Simulation summary

NaCl-type InSe
functional: DFT (PBEsol)
near-Fermi-level density of states (DOS, window half-width ≈ 0.2 eV): 0.480 states/eV per atom
Fermi velocity averaged over the Fermi surface: 8.774 10⁵ m/s

GaB5N3P3 (space group P3m1)
functional: DFT-LDA
enthalpy of formation: -0.45 eV/atom

FeCo2Si (iron cobalt silicide) (space group Fm-3m), -0.5% biaxial strain in the (001) plane
functional: DFT (PBEsol)
Fermi velocity averaged over the Fermi surface: 2.634 10⁵ m/s
largest local magnetic moment (spin contribution): 2.663 Bohr magnetons
E(ε) − E(0): 0.356 meV atom⁻¹
mean in-plane stress σ_∥ (positive = tensile): -0.716 GPa
measured: unstrained FeCo2Si (L2_1 full Heusler, Fm-3m): ordered moment 2.6 μB (for Fe, 300 K, XMCD at L2)

Sn3Ge4Si3 (space group Cm)
functional: MACE-MPA-0 (machine-learned potential)
volume: 25.5 Å³/atom

CsBrF (space group I4/mmm), +1.5% biaxial strain in the (001) plane, other dimensions held
functional: HSE06@PBE
theoretical energy band gap: 3.86 eV

HfNb2Fe3Ga6 (space group Immm)
functional: DFT (PBE)
unit cell dimension a: 5.134 angstrom
b: 8.271 angstrom
c-axis length: 17.07 angstrom

WReO6 (tungsten rhenium oxide), ultrathin sheet
functional: DFT (PBEsol)
remark: doubtful
E_vac − E_F: 6.89 eV

sinoite (Si2N2O), +3% biaxial strain in the (001) plane
functional: DFT (r2SCAN)
E(ε) − E(0): 25.43 meV atom⁻¹
mean in-plane stress σ_∥ (positive = tensile): 11.41 GPa

Pd2GeSi (space group P21/m)
functional: PET-OMat-S (machine-learned potential)
wavenumber of the lowest-lying optical phonon at the Brillouin zone centre (negative if imaginary): 83.71 cm⁻¹

wurtzite ZnS (space group P63mc)
functional: RPBE
volume: 20.9 Å³/atom
measured: volume 19.81 Å³/atom (diffraction)

NbN (space group Fm-3m)
functional: BLYP
volume: 11.5 Å³/atom
measured: volume 10.52 Å³/atom (diffraction)

GaAl2BN4 (space group Cm)
functional: PET-OMat-S (machine-learned potential)
enthalpy of formation: -0.94 eV/atom

In2MnTiTe4 (space group I-42m)
functional: PET-OMat-S (machine-learned potential)
enthalpy of formation: -0.32 eV/atom

Sc2In2Al3N7 (space group R3m), +3% biaxial strain in the (0001) plane
functional: DFT (PBEsol)
unit cell dimension a: 3.171 angstrom
c-axis length: 52.38 angstrom
calculated density: 5.446 g/cc
average nearest-neighbor distance: 2.186 angstrom
minimum first-shell coordination distance d_min of Al: 2.129 angstrom
longest center-to-vertex distance in the Al coordination polyhedron: 2.164 angstrom

NbMoSe3Te (space group P3m1)
functional: MACE-MPA-0 (machine-learned potential)
remark: doubtful: it includes the strain energy of another functional's geometry
enthalpy of formation: -0.66 eV/atom

Nb2CO (space group R-3m), -1% uniaxial strain along [1-100]
functional: SevenNet-l3i5 (machine-learned potential)
E(ε) − E(0): 0.589 meV atom⁻¹
uniaxial stress σ (positive in tension): -1.895 GPa